Computed values

We ran r²SCAN on cubic Cu$_6$ZnO$_8$ (Fm$\bar{3}$m) and found that its volume is 12.2 Å³/atom.

We ran WC on Sr2BiSbO4BrCl (Pm) (at 4 GPa) and found that its mean electron mass is 0.73 m_e.

When NpCl4 (I41/amd) is calculated with PBEsol+SOC, the net moment is 0.53 μB/atom.

We ran r²SCAN on V5W3 (P4/mmm) and found that its volume is 14.2 Å³/atom.

When triclinic C$_{16}$H$_4$F$_6$P$_2$Se$_2$ (P$\bar{1}$) is calculated with r2SCAN+D3(BJ), the volume is 12.7 Å³/atom.

When Pb2HfS4 (Pbam) is calculated with PBEsol (remark: doubtful), the mean electron mass is 0.47 m_e.

We ran r²SCAN on tetragonal FeSi$_5$ (I4/mcm) and found that its elastic constant C33 is 362.9 GPa, its elastic constant C44 is 32.65 GPa, its Poisson's ratio (Hill average) is 0.324, its longitudinal speed of sound in a polycrystal is 7.340 km/s, its transverse speed of sound in a polycrystal is 3.745 km/s and its elastic Debye temperature is 532.4 K.

We ran PBEsol on monoclinic BaMg$_2$AsBi (Cm) (Cm ordered phase, 61% dissimilar pairs) and found that its energy of formation is -0.77 eV/atom.

Experimentally, unstrained Nb5Te4 (Ti5Te4 type, I4/m) has a = 10.231, c = 3.719 Å. We ran r²SCAN on tetragonal Nb$_5$Te$_4$ (I4/m) (+1% axial strain in the [001] direction) and found that its lattice constant a is 10.34 Å, its lattice constant c is 3.743 Å, its density is 8.087 g/cm³, its mean distance to the nearest neighbour is 2.812 Å, its shortest distance from Nb to its first shell of neighbours is 2.796 Å and its longest distance from Nb to its first shell of neighbours is 3.011 Å.

We ran HSE06 on Ba3La6CoCu2 (P-31c) (remark: doubtful: it includes the strain energy of another functional's geometry) and found that its energy relative to the P-31m order with 67% unlike pairs is -4.321 meV/atom.

We ran r²SCAN on KLaSn2O6 (P4/mmm) (+1.2% uniaxial strain along [100]) and found that its lattice constant c is 8.143 Å, its density is 6.282 g/cm³, its mean distance to the nearest neighbour is 2.188 Å, its shortest distance from O to its first shell of neighbours is 2.004 Å, its longest distance from O to its first shell of neighbours is 2.071 Å and its mean transverse strain is -0.258 %.

When cubic Mg$_6$TiO$_8$ (Fm$\bar{3}$m) (-1% axial strain in the [001] direction) is calculated with MS1, the hole mass (harmonic mean over directions) is 2.025 m_e.

Experiment gives Ba3V2O8 (R-3m) a = 5.785, c = 21.317 Å (powder X-ray diffraction) and a density of 5.2 g/cm³ (Sr3(PO4)2 type, single crystal, X-ray density, X-ray diffraction). When gurimite (Ba$_3$V$_2$O$_8$) is calculated with r²SCAN, the lattice constant a is 5.794 Å, the lattice constant c is 21.34 Å, the density is 5.155 g/cm³, the mean distance to the nearest neighbour is 1.932 Å, the shortest distance from V to its first shell of neighbours is 1.703 Å and the longest distance from V to its first shell of neighbours is 1.720 Å.

When Ta2PtSiGe (I4/m) is calculated with HSE06, the density of states within about 0.4 eV of the Fermi level is 0.397 states/eV per atom.

When orthorhombic ordered La$_2$Ni$_2$GeAs$_{0.5}$P$_{0.5}$ (Imm2) (+1.6% axial strain in the [010] direction) is calculated with r²SCAN, the density of states within about 0.4 eV of the Fermi level is 0.653 states/eV per atom, the energy relative to the unstrained cell is 1.651 meV/atom and the uniaxial stress, positive in tension is 1.694 GPa.

In the lab, LaNi (Cmcm) shows a formation enthalpy of -49.6 kJ/mol, or -0.257 eV/atom (298 K, high temperature calorimetry). We ran RPA@r2SCAN on hexagonal LaNi (P6$_3$/mmc) and found that its energy of formation is -0.18 eV/atom.

When Ni2Se3 (R-3m) (on the lattice of Pt2Se3) is calculated with rev-vdW-DF2, the density of states within about 0.2 eV of the Fermi level is 0.652 states/eV per atom.

We ran r²SCAN on ZrPd2Ge3 (I4/mmm) and found that its energy of formation is -0.45 eV/atom.

When rhombohedral Pb$_4$GeS$_2$Se$_3$ (R$\bar{3}$m) is calculated with r²SCAN, the energy of formation is -0.56 eV/atom.

When trigonal ordered Mg$_{0.5}$Zn$_{1.5}$CuSi (P3m1) is calculated with PET-OMat-S (machine-learned potential), the volume is 15.6 Å³/atom.

When tetragonal La$_2$Pd$_4$Si$_4$ON (P4/mmm) is calculated with MACE-MPA-0 (machine-learned potential), the lowest optical phonon at the zone centre (negative if imaginary) is 60.40 cm⁻¹.

We ran HSE06+D3(BJ) on monoclinic NiGa$_2$S$_4$ (C2/m) (-4.5% (001) biaxial strain, out-of-plane dimension fixed) and found that its net moment is 0.00 μB/atom.

We ran HISS on tetragonal Nb$_5$MnIr$_4$ (P4/mmm) and found that its volume is 15.4 Å³/atom.

When tetragonal Co$_4$Ni$_3$ (I4/mmm) is calculated with r²SCAN, the density is 9.159 g/cm³, the mean distance to the nearest neighbour is 2.462 Å, the lattice constant a is 2.474 Å, the lattice constant c is 24.39 Å and the mean distance from the Ni site to its 12 nearest neighbours is 2.475 Å.

When monoclinic ordered SrZr$_{0.5}$Ti$_{0.5}$O$_3$ (P2$_1$/c) is calculated with r²SCAN, the volume is 13.0 Å³/atom.

We ran PET-OMAD-S (machine-learned potential) on orthorhombic ZrCuAl (Imma) (+3% axial strain in the [010] direction) and found that its volume is 16.1 Å³/atom.

We ran PET-OMat-S (machine-learned potential) on rhombohedral Co$_3$Ni$_3$Sn$_2$ (R3m) and found that its energy of formation is 0.01 eV/atom.

When monoclinic MgMn$_2$O$_3$ (C2/m) is calculated with PBEsol, the volume is 10.2 Å³/atom.

We ran r²SCAN on hexagonal LaIr$_2$In$_9$ (P6/mmm) and found that its volume is 24.0 Å³/atom.

We ran r²SCAN on monoclinic Li$_7$Mg$_5$Ni$_4$Ag$_2$ (Cm) and found that its density of states within about 0.4 eV of the Fermi level is 0.394 states/eV per atom.

When tetragonal Ti$_6$RhCu (I4/mmm) is calculated with r²SCAN, the calculated band gap is 0.00 eV.

We ran M06-SX on Ag3NO3Se (R3c) and found that its calculated smallest direct gap is 2.360 eV.